Computed values

TaIrGe (space group P-62m), using the TaNiGe cell parameters by r²SCAN => mean nearest-neighbour (NN) spacing 2.458 angstrom, average of the 12 shortest interatomic distances from the Ir site 2.709 angstrom
ordered Sn0.5Ge0.5Se2 (space group C2), uniaxial strain ε = -2% along [100] by r²SCAN => lowest ω_opt(Γ) (< 0 if imaginary) 49.97 cm⁻¹
ordered Cs0.5K1.5S (space group P-4m2) by r²SCAN => ΔHf -1.23 eV per atom
KNO3 (space group R3m), +1% (10-10) biaxial strain, out-of-plane dimension fixed by r²SCAN => direction-averaged hole mass mh (harmonic mean) 3.578 m_0, ΔE vs. the undeformed cell -0.090 meV atom⁻¹, average in-plane stress (tensile positive) 0.423 GPa
Hf2TiCN2 (space group I4/mmm) by r²SCAN => electronic density of states near the Fermi level (within about 0.2 eV) 0.261 states/eV per atom, ħω_p (directional average) 6.195 eV, intraband plasma frequency ωp (E ∥ ab) 7.181 eV, ωp ∥ c 3.468 eV, bulk resistivity × MFP, directional mean 10.40 10⁻¹⁶ Ω m², in-plane ρ0 × λ (⊥ c) 8.046 10⁻¹⁶ Ω m²
LaIn4AgS8 (space group R3m) by HSE06 => computed band gap 0.94 eV
Ba3As2Bi (space group P-62m) by PBEsol (remark: without LO-TO splitting) => top zone-centre optical mode 185 cm⁻¹
ZrMo (space group P4/nmm) by PBEsol+DMFT => largest local d moment surviving at long times in the paramagnet 0.078 μ_B, maximum short-time (τ = 0) d-shell moment 1.754 μ_B, quasiparticle mass enhancement 1.040
Mg4SnSe5 (space group Immm) by r²SCAN => average volume per atom 22.1 A^3/atom
LiNa2BN2 (space group I4/mmm) by LDA => average volume per atom 12.9 A^3/atom
HfSc3In4 (space group I4/mmm) by PBEsol => ΔHf -0.41 eV per atom
NaGdSe2 (space group R-3m) by BLYP+U => largest on-site spin moment 6.865 μ_B
RbIrS2 (space group R3m) by WC => computed band gap 1.14 eV
KO4Cl (space group I-42m) by HSE06 => average volume per atom 17.6 A^3/atom [measured: KO4Cl (Pnma): volume = 14.80 Å³/atom (120 K, diffraction)]
Hf2Sn3S10 (space group P-3m1) by rVV10 => computed band gap 0.92 eV
Hf2SnVSe8 (space group P3m1) by rVV10 => ΔHf -0.84 eV per atom
Al2AsSb (space group Pmn21), at 4.5 GPa by DSH => computed smallest direct gap 1.386 eV
Sr2ScAlO6 (space group Fm-3m) by HISS => computed band gap 0.00 eV
HgGaS2 (space group I4/mcm) by PBEsol => ΔHf -0.41 eV per atom
Li4SrSb2 (space group R-3m) by PBEsol => lowest ω_opt(Γ) (< 0 if imaginary) 65.16 cm⁻¹, orientationally averaged electronic relative permittivity εr,∞ 9.590, lattice thermal conductivity at 300 K, averaged over x, y and z 2.698 W/m-K, in-plane (⊥ c) lattice thermal conductivity at 300 K 3.045 W/m-K, c-axis κ_lat at 300 K 2.005 W/m-K, lattice thermal conductivity (κxx + κyy + κzz)/3 at 300 K with one isotope per element 2.714 W/m-K
MgMnNi4Au2N2 (space group I4/mmm) by AM05 (remark: not the ground state) => net magnetization 0.36 μB/atom
ZnAl3 (space group P-6m2) by PET-OMAD-S (machine-learned potential) => elastic stiffness c44 2.91 GPa, ν (Hill average) 0.435, polycrystalline longitudinal sound velocity 4.913 km s⁻¹, transverse wave speed cT in a polycrystalline solid 1.669 km s⁻¹, θD from the mean sound velocity 224.8 K
Hf2Ge (space group I4/mcm) by PET-MAD-S 1.6 (machine-learned potential) (remark: without LO-TO splitting) => top zone-centre optical mode 234 cm⁻¹
Ca2Ge3O8 (space group C2/m) by HISS+SOC => computed smallest direct gap 6.417 eV
Ti2Mo2C3 (space group C2/m), (001)-plane biaxial strain: +0.75% by r²SCAN => distance from Mo to its farthest first-shell neighbor 2.160 angstrom, strain perpendicular to the (001) plane -0.367 %
V3Mo3Sb2 (space group R32) by PBEsol => average volume per atom 15.3 A^3/atom
Cd2SnPbGe2P2As2 (space group P1), (100)-plane biaxial strain: -1.6% by PBEsol (remark: without LO-TO splitting) => top zone-centre optical mode 312 cm⁻¹
MgTlAs (space group P4/nmm), using the MgTlSb cell parameters by MVS (remark: doubtful: the gap is so narrow that the bands may be crossed or inverted) => computed band gap 0.05 eV
KGaSSe (space group R3m) by rVV10 => average volume per atom 23.7 A^3/atom
YTl2BiS4 (space group P2/m) by r²SCAN => avg. distance from S to its 6 NNs 3.014 angstrom
Gd2MnFe2 (space group Immm) by PBEsol => average volume per atom 17.0 A^3/atom
ScGa2AlN4 (space group P-4m2) by PBEsol => me* 0.29 m_0